First-principles data

Q: What does PBEsol give for the (001) surface of ScAlO3 [C2/m] (19.2 Å film)?
A: The E<sub>vac</sub> − E<sub>VBM</sub> is 6.12 eV.

Experimentally, TiO2 (P42/mnm) has an ionisation energy of 7.36 eV (single crystal, (001) face, photoelectron spectroscopy).
Task: estimate the PBE result for the (001) facet of TiO<sub>2</sub> [Pnma, no. 62] (4.5 Å film).
Answer: E<sub>vac</sub> − E<sub>VBM</sub> 6.34 eV